1. FePS (P21/c, No. 14): DFT (r2SCAN) volume 13.0 Å³/atom
2. Mg6GaSn2 (P-62m, No. 189): OFR2 volume 21.9 Å³/atom
3. MgBe2Te3 (Cc, No. 9): r²SCAN+rVV10 volume 25.8 Å³/atom
4. CaBe2Ge2-type LaNi2As2: DFT (r2SCAN) volume 17.0 Å³/atom
5. Th2Se5 (Pbcn, No. 60): DFT (r2SCAN) volume 24.7 Å³/atom; vs experiment: volume = 24.07 Å³/atom (diffraction)
6. niobium dioxide fluoride (Cc, No. 9): DFT (r2SCAN) volume 14.8 Å³/atom
7. V4SiSb2 (I4/mcm, No. 140): DFT (r2SCAN) volume 17.0 Å³/atom
8. (NSeS)(NS2)7(AsF6)8 (Cm, No. 8): rev-vdW-DF2 volume 16.0 Å³/atom
9. ordered PbTe0.5Se0.5 (R-3m, No. 166): r²SCAN+rVV10 volume 31.5 Å³/atom
10. PbGeS2 (Pmc21): r²SCAN+rVV10 volume 23.1 Å³/atom
11. NpRhGa5 (P4/mmm, No. 123): r²SCAN+rVV10 volume 17.9 Å³/atom
12. Mn2Ni5Si (P4/mmm, No. 123): DFT (r2SCAN) volume 11.2 Å³/atom
13. Sc2MnNi3 (P63/mmc, No. 194): DFT (r2SCAN) volume 14.2 Å³/atom
14. Ga35AlSe36 (P3m1, No. 156): HSE06+D3 volume 23.6 Å³/atom
15. α-cadmium diphosphide: r²SCAN+rVV10 volume 23.0 Å³/atom; vs experiment: volume = 23.07 Å³/atom (diffraction)
16. BaIn2Te2Se2 (F222): r²SCAN+rVV10 volume 34.5 Å³/atom